Calculated properties

Within GW (G₀W₀@PBE), NaZnCO3F (space group P-6m2) is found to have a computed direct gap E$_{g}$,dir of 4.556 eV.
InS (indium monosulfide) (space group #194) (cell parameters taken from InSe) was studied in PBE0, where its computed direct gap E$_{g}$,dir equals 1.917 eV. As measured, unstrained InS (Pnnm) has a smallest direct gap of 2.44 eV (single crystal, 300 K, optical measurements).
ordered MoSe$_{0.5}$Te$_{1.5}$ (space group #187) (-1% (0001) biaxial strain) was studied in PBE0@PBE, where its computed direct gap E$_{g}$,dir equals 1.747 eV.
Within DFT-LDA, a 2D slab of ZrAsBr (under an in-plane biaxial strain of +4%) is found to have a computed direct gap E$_{g}$,dir of 1.931 eV.
Mg$_{2}$ZnO$_{3}$ (space group #164) was studied in HSE06@PBE, where its computed direct gap E$_{g}$,dir equals 5.111 eV.
Within GGA-PBE, Pb2ZrHfO6 (space group P4/mmm) (on the lattice of Pb2ZrTiO6) is found to have a computed direct gap E$_{g}$,dir of 2.343 eV.
Within HSE, ordered AlP$_{0.5}$As$_{0.5}$ (space group #115) is found to have a computed direct gap E$_{g}$,dir of 2.139 eV.
SrTiO3 (space group P4mm) (-0.8% biaxial strain in the (001) plane) was studied in GW (G₀W₀@LDA), where its computed direct gap E$_{g}$,dir equals 4.089 eV. In experiments on unstrained SrTiO3 (cubic perovskite, Pm-3m), the smallest direct gap is 3.77 eV (single crystal, 300 K, spectroscopic ellipsometry).
ordered Sc$_{0.75}$Al$_{0.25}$N (space group #47) was studied in optB88-vdW, where its computed direct gap E$_{g}$,dir equals 0.318 eV.
wurtzite cadmium selenide was studied in HSE06@PBE, where its computed direct gap E$_{g}$,dir equals 1.304 eV. In the lab, it shows a band gap of 1.7 eV (300 K).
Within LAK, ordered In$_{0.8}$Ga$_{0.2}$P (space group #44) (under uniaxial strain of -1.2% in the [001] direction) is found to have a computed direct gap E$_{g}$,dir of 1.715 eV. In experiments on unstrained In0.8Ga0.2P (alloy, F-43m), the band gap is 1.54 eV (single crystal, 300 K, direct, absorption).
InGa$_{2}$AlSb$_{4}$ (space group #25) (-0.8% (001) biaxial strain) was studied in GGA-PBEsol, where its computed direct gap E$_{g}$,dir equals 0.170 eV.